PdCuAu2 (P4/nmm)
functional: r2SCAN meta-GGA
atomic volume: 15.6 Å^3/atom

lutetium disilicate (Lu2Si2O7) (C2/m)
functional: r2SCAN meta-GGA
atomic volume: 12.6 Å^3/atom
lab value: volume = 12.51 Å³/atom (293 K, diffraction)

ZnNiO2 (P4/mmm)
functional: r2SCAN+U
net magnetic moment μ: 0.00 μB per atom

YFeCo2 (R-3m)
functional: r2SCAN meta-GGA
net magnetic moment μ: 1.21 μB per atom

AcCrAsH (P4/nmm)
functional: r2SCAN meta-GGA
maximum local magnetic moment: 3.53 μ_B
saturation magnetisation μ_0M_s: 0.00 T
abs(P(EF)): 0.0 %
magnetic energy difference ΔE = E_other − EFM (lowest-energy other order): -563 meV per magnetic atom

Cs2AuP (Cmcm)
functional: r2SCAN+rVV10
net magnetic moment μ: 0.00 μB per atom

CuGeSeI (P3m1)
functional: r2SCAN+rVV10
atomic volume: 26.7 Å^3/atom

Mg2Al2Te2Se3 (P-3m1)
functional: HSE06+D3
net magnetic moment μ: 0.00 μB per atom

RhIrZn2 (R-3m)
functional: r2SCAN meta-GGA
atomic volume: 13.7 Å^3/atom

B2 FeCo (Pm-3m)
functional: DFT (PBE)
maximum local magnetic moment: 2.81 μ_B
saturation magnetisation μ_0M_s: 2.30 T
abs(P(EF)): 58 %
magnetic energy difference ΔE = E_other − EFM (lowest-energy other order): 200 meV per magnetic atom
lab value: ordered moment = 2.9 μB (for Fe), saturation magnetisation = 2.433 T (wairauite)

MgBeScF7 (R3)
functional: HSE06 hybrid DFT
net magnetic moment μ: 0.00 μB per atom

NaMn3ZnAs3 (R-3m)
functional: r2SCAN meta-GGA
remark: the magnetic order is undecided
net magnetic moment μ: 0.01 μB per atom